Computed values

CeOTe (P3m1), +1.6% biaxial strain in the (11-20) plane, other dimensions held / PBE (remark: doubtful) / average DOS within approximately ±0.2 eV of the Fermi level 0.721 states/eV per atom / near-EF spin polarization 37.18 %
beryllium magnesium zinc oxide (Be2MgZn2O5) (Cm, monoclinic), ε_biax = -3% in the (001) plane / PBEsol / cell length a 15.58 Å / b-axis length 2.895 Å / cell parameter along the c axis 4.305 Å / D_calc 4.485 g/cc / average nearest-neighbour interatomic distance 1.745 Å / shortest Zn–neighbor distance in the first coordination shell 1.916 Å
ordered Ge0.25Si0.75O2 (Cmmm, orthorhombic), +1.6% equibiaxial strain in (001), other strain components zero / LDA / mh* (harmonic average over directions) 1.248 m_e / elastic strain energy 7.307 meV/atom / average of the two in-plane principal stresses (tension taken as positive) 8.692 GPa
MgZnO2 (P3m1), P3m1 order with 50% unlike pairs / r2SCAN / calculated band gap 2.21 eV [expt.: Mg0.5Zn0.5O (alloy): band gap = 4.5 eV (film)]
yttrium scandium indium nitride (YScIn2N4) (Pmm2, orthorhombic), +1.6% strain along [100], no Poisson relaxation / HSE06 / calculated minimum direct band gap 2.314 eV
InAl5N6 (P31m) / PBEsol+D3 / average volume per atom 11.1 Å³/atom
HfTa3 (Cmmm), +3% uniaxial strain along [001] / CHGNet 0.3.0 (machine-learned potential) / average volume per atom 19.3 Å³/atom
indium germanate (In2Ge2O7) (Fd-3m, cubic), pressurized to 2 GPa / r2SCAN+D3(BJ) / calculated minimum direct band gap 2.242 eV [expt.: In2Ge2O7 (C2/m) at ambient pressure: band gap = 4.43 eV]
AlGa3B4N4P4 (P-6m2), +3% biaxial strain in the (0001) plane / PBE+D3 (remark: doubtful: the gap is so narrow that the bands may be inverted) / effective mass of electrons 0.12 m_e
cerium gallium boride (CeGa3B3) (R3m, rhombohedral) / MACE-MPA-0 (machine-learned potential) (remark: without LO-TO splitting) / top zone-centre optical mode 997 cm-1
sodium plumbite (Na2PbO2) (P2_12_12_1, orthorhombic) / r2SCAN / formation energy -1.41 eV atom⁻¹
intermetallic NiPtAg2Co4 (P4/mmm, tetragonal) / PBEsol / average DOS within approximately ±0.4 eV of the Fermi level 1.409 states/eV per atom / near-EF spin polarization -76.07 % / largest single-site spin moment (m_max) 1.768 μB
Cu3Zn3OS5 (P3m1), at 2 GPa / PBE+D3(BJ) / average DOS within approximately ±0.4 eV of the Fermi level 0.231 states/eV per atom
NbWSe3S, sheet, +3.2% biaxial strain in its plane / PBEsol / average DOS within approximately ±0.2 eV of the Fermi level 0.509 states/eV per atom / elastic strain energy 25.36 meV/atom / mean in-plane 2D stress (positive = tensile) 3.942 N/m
calcium orthostannate (Ca2SnO4) (Pbam, orthorhombic) / CHGNet 0.3.0+D3(BJ) (machine-learned potential) / average volume per atom 13.2 Å³/atom [expt.: volume = 13.02 Å³/atom (diffraction)]
TiGe2O6 (C2, monoclinic), ε_biax = +1.5% in the (001) plane / PBE0 / calculated minimum direct band gap 6.831 eV
ordered Ge0.25Sn0.75O2 (P312, trigonal) / r2SCAN / effective mass of electrons 0.47 m_e
GeInSbS4 (I-4m2, tetragonal) / LDA (remark: doubtful) / average DOS within approximately ±0.2 eV of the Fermi level 0.099 states/eV per atom
Ga4PAs3 (Amm2), -3% biaxial strain in the (001) plane / PBE0@PBE / calculated band gap 2.27 eV [expt.: Ga4PAs3 (alloy, F-43m): band gap = 1.72 eV (film, photoluminescence)]
europium nickel arsenide (EuNi2As2) (I4/mmm, tetragonal), +1.6% equibiaxial strain in (001), other strain components zero / PBE / net magnetization 1.36 μ_B/atom
hexagonal molybdenum phosphide, +2.4% equibiaxial strain in (0001), other strain components zero / PET-OMat-S (machine-learned potential) / elastic strain energy 20.93 meV/atom / average of the two in-plane principal stresses (tension taken as positive) 9.309 GPa
intermetallic Fe4CoNi3 (P4mm, tetragonal), ε_biax = +1.2% in the (100) plane / revPBE / average DOS within approximately ±0.2 eV of the Fermi level 0.965 states/eV per atom / near-EF spin polarization -55.74 % / largest single-site spin moment (m_max) 2.582 μB
cadmium iron oxide (Cd2Fe2O5) (Cc, monoclinic) / PBE+U / calculated band gap on the k-point mesh, which may exceed the true gap (0 if below 0.1 eV) 1.35 eV
CdZnSSe (P3m1), at 1 GPa / LDA / average volume per atom 22.3 Å³/atom